## YLu₂Sc₃Pd₆ (Immm)
PET-OMAD-S (machine-learned potential) results
speed of sound (shear waves, polycrystal): 1.809 km s⁻¹
Debye temperature (elastic): 228.8 K

## Y₄Au₃Al (Pmm2)
r2SCAN results
lattice constant a: 3.775 angstrom
b-axis lattice constant: 4.569 angstrom
c lattice constant: 11.17 angstrom

## TiNbSi₂As₂ (P4mm), neutral As vacancy defect (next to 4 As, 4 Nb and 1 Ti), 24-atom cell, from the pure elements
r2SCAN results
formation enthalpy: 2.93 eV

## CsBeBr3 (R3m), neutral Br vacancy, 35-atom cell, from the pure elements
PBEsol results
formation enthalpy: 3.50 eV

## La₂ScAg (P4mm), (110) surface, 10.0 Å film
PBEsol results
work function φ: 3.08 eV

## Pt₄PdCu₄ (I4/mmm), (100) surface, 8.0 Å film
r2SCAN results
γ_surf: 2.18 J m-2

## Zr₂Pt₄S₆AsSe₅ (P3m1), middle pair
rVV10 results
remark: doubtful: the result may have an error that comes from the set-up or the analysis
defect–defect interaction energy (negative if attractive): -0.048 eV

## cubic perovskite BaNbO₃ (Pm3̄m), Re at the Nb position, 1 in 8
r2SCAN results
remark: doubtful
near-Fermi-level density of states (DOS, window half-width ≈ 0.4 eV): 0.245 states/eV per atom

## Nb₈Mo (I4/mmm), (110) surface, 13.8 Å film
PET-MAD-S 1.6 (machine-learned potential) results
γ_surf: 2.18 J m-2

## ZrNiSi (P4/nmm), Cu at the Ni position, 1 in 8
r2SCAN results
near-Fermi-level density of states (DOS, window half-width ≈ 0.4 eV): 0.550 states/eV per atom

## Ba₂CdSb₂ (Cmc2₁), (100) surface, 9.7 Å film
PBEsol results
γ_surf: 0.69 J m-2

## Al₃PAs₂ (Cmc2₁), (100) surface, 11.9 Å film
HSE06 results
γ_surf: 0.76 J m-2

## Pb₃CdSn₂S₆ (P1̄), neutral Sn antisite on the Pb site (site 1 of 2), 36-atom cell
HSE06 results
computed max. energy gap near EF: 0.702 eV
computed energy gap between occupied and unoccupied states: 0.702 eV

## RuSe2 (Pa-3), (001) surface, 12.0 Å film
HSE06@PBE results
computed energy gap: 1.37 eV
experiment: bulk RuSe2 (Pa-3): band gap 0.76 eV (single crystal, optical absorption)

## RbZnInAs₂ (C2/m), (100) surface, 20.2 Å film
r2SCAN results
γ_surf: 0.42 J m-2

## CaLa₂Te₃ (P3̄m1), (101̄0) surface, 7.8 Å film
r2SCAN+SOC results
work function φ: 3.12 eV

## orthorhombic BeSiN2 (Pna21), In substituting for Si, 1 in 8
TASK results
computed max. energy gap near EF: 6.048 eV
computed energy gap between occupied and unoccupied states: 0.000 eV

## LaRhIn2 (Cmcm), Ru substituting for Rh, 1 in 8
HSE06 results
ΔE_sub: 1.10 eV

## α-zinc orthovanadate, Nb at the vanadium position, 1 in 4
DD-r2SCANH results
computed max. energy gap near EF: 5.216 eV
computed energy gap between occupied and unoccupied states: 5.216 eV
experiment: undoped Zn3V2O8 (Cmce): band gap 2.96 eV (powder, UV-vis absorption edge with integrating sphere)

## Sc₆MoAs₂ (P6̄2m), Mn at the Sc position (12-fold site), 1 in 18
PBEsol results
ΔE_sub: 1.10 eV

## EuCo₂Si₂ (I4/mmm)
r2SCAN results
speed of sound (shear waves, polycrystal): 3.533 km s⁻¹
Debye temperature (elastic): 467.7 K
experiment: Debye temperature 332 K (single crystal, calorimetric, low-temperature specific heat)

## Pt₄Au₃ (R3̄m), Pd at the Pt position (site 1 of 2), 25% Pd
r2SCAN results
near-Fermi-level density of states (DOS, window half-width ≈ 0.4 eV): 0.953 states/eV per atom

## ordered Ga₀.₂Al₀.₈P₀.₈As₀.₂ (I4̄), Si at the P position, 1 in 16
BLYP results
computed max. energy gap near EF: 1.591 eV
computed energy gap between occupied and unoccupied states: 0.000 eV

## TaNb₁₁ (Immm), (001) surface, 9.8 Å film
vdW-DF2 results
remark: doubtful: it includes the strain energy of another functional's geometry
γ_surf: 2.05 J m-2